{"formula": "full-Heusler Co2FeGa", "xc": "DFT (LDA)", "mean atomic volume [Å3/atom]": 11, "expt.": "volume = 11.80 Å³/atom (diffraction)"}
{"formula": "L12 NbRu3", "case": "ε_[110] = +2.4%, uniaxial", "xc": "PET-OMat-S (machine-learned potential)", "mean atomic volume [Å3/atom]": 15}
{"formula": "LaNi2GeSb", "sg": "P4/nmm", "xc": "PET-OMat-S (machine-learned potential)", "mean atomic volume [Å3/atom]": 19}
{"formula": "Ti8Ge", "sg": "I4/mmm", "case": "ε_[110] = -1%, uniaxial", "xc": "MACE-MPA-0 (machine-learned potential)", "remark": "doubtful: it relaxed to a cell whose proportions differ from the given one's by over 8%", "mean atomic volume [Å3/atom]": 17}
{"formula": "Au5Cu3", "sg": "I4mm", "case": "at 2 GPa", "xc": "EAM (force field)", "mean atomic volume [Å3/atom]": 15}
{"formula": "Ca2In3Cu2", "sg": "C2/m", "xc": "PET-OMat-S (machine-learned potential)", "mean atomic volume [Å3/atom]": 23}
{"formula": "ordered HgGe0.5Si0.5P2", "sg": "I-4", "xc": "SCAN+rVV10", "mean atomic volume [Å3/atom]": 21}
{"formula": "Ru4NiSi5", "sg": "C2/m", "xc": "DFT-PBEsol", "mean atomic volume [Å3/atom]": 12}
{"formula": "In3P2As", "sg": "P-4m2", "case": "P-4m2-ordered, unlike-pair fraction 22%", "xc": "PET-OMAD-S (machine-learned potential)", "mean atomic volume [Å3/atom]": 26}
{"formula": "WSiC2", "sg": "R3m", "case": "ε_[1-100] = +1.6%, uniaxial", "xc": "DFT-r2SCAN", "mean atomic volume [Å3/atom]": 12}
{"formula": "AgTeS2", "sg": "Pmn2_1", "xc": "DFT-r2SCAN", "mean atomic volume [Å3/atom]": 25}
{"formula": "C9H6FeO8", "sg": "P-1", "case": "at 1.5 gigapascals", "xc": "rVV10", "mean atomic volume [Å3/atom]": 10, "expt.": "C9H6FeO8 (P-1) at ambient pressure: volume = 11.81 Å³/atom (100 K, diffraction)"}
{"formula": "C16H8Br8GaS4Se8", "sg": "C2/c", "xc": "rVV10", "mean atomic volume [Å3/atom]": 19, "expt.": "volume = 19.03 Å³/atom (293 K, diffraction)"}
{"formula": "NaUO4", "sg": "R-3m", "xc": "DFT (LDA)", "mean atomic volume [Å3/atom]": 13, "expt.": "volume = 13.28 Å³/atom (diffraction)"}
{"formula": "As2NbTe3", "sg": "P-3m1", "xc": "rev-vdW-DF2", "mean atomic volume [Å3/atom]": 25}
{"formula": "Fe2Co5Ni", "sg": "I4/mmm", "case": "ε_[001] = -3%, uniaxial", "xc": "EAM (force field)", "mean atomic volume [Å3/atom]": 11}
{"formula": "NbSTe", "sg": "Imma", "xc": "DFT-PBEsol", "mean atomic volume [Å3/atom]": 22}
{"formula": "Ag2AuGa4", "sg": "C2/m", "xc": "DFT-PBEsol", "mean atomic volume [Å3/atom]": 18}
{"formula": "CSe2", "sg": "P42/mnm", "case": "at 3 GPa", "xc": "HSE06+D3", "mean atomic volume [Å3/atom]": 25}
{"formula": "Ti4NiGaN2", "sg": "P-6m2", "xc": "PET-OMat-S (machine-learned potential)", "mean atomic volume [Å3/atom]": 13}
{"formula": "C34H16", "sg": "P21/c", "xc": "r²SCAN+D3(BJ)", "mean atomic volume [Å3/atom]": 9, "expt.": "volume = 9.23 Å³/atom (100 K, diffraction)"}
{"formula": "W5Mo4", "sg": "I4/mmm", "case": "ε_[110] = +3%, uniaxial", "xc": "PET-OMAD-S (machine-learned potential)", "mean atomic volume [Å3/atom]": 16}
{"formula": "Be6CdHgSe8", "sg": "F-43m", "xc": "DFT-PBEsol", "mean atomic volume [Å3/atom]": 20}
{"formula": "chalcopyrite copper gallium telluride", "xc": "DFT-HSE06", "mean atomic volume [Å3/atom]": 28}
{"formula": "RbKZrCl6", "sg": "I-4", "xc": "DFT-HSE06", "mean atomic volume [Å3/atom]": 31}
{"formula": "SrNbSe3", "sg": "Pm-3m", "xc": "DFT-r2SCAN", "mean atomic volume [Å3/atom]": 26}
{"formula": "YNi2Ga", "sg": "P6_3/mmc", "case": "(0001) biaxial strain, ε = -3%", "xc": "BEEF-vdW", "mean atomic volume [Å3/atom]": 16}
{"formula": "GeCO4", "sg": "I-4", "xc": "optB86b-vdW", "mean atomic volume [Å3/atom]": 11}
{"formula": "Bi4SnS4", "sg": "C2/m", "xc": "DFT-PBEsol", "mean atomic volume [Å3/atom]": 29}
{"formula": "HfTiZr2Co2Si6", "sg": "Cm", "xc": "DFT-PBEsol", "mean atomic volume [Å3/atom]": 15}
{"formula": "NiCo2Sn2", "sg": "Pmma", "xc": "DFT-PBEsol", "mean atomic volume [Å3/atom]": 15}
{"formula": "HfSi5N8", "sg": "I-4", "case": "(001) biaxial strain, ε = +3%", "xc": "GFN1-xTB (tight binding)", "mean atomic volume [Å3/atom]": 11}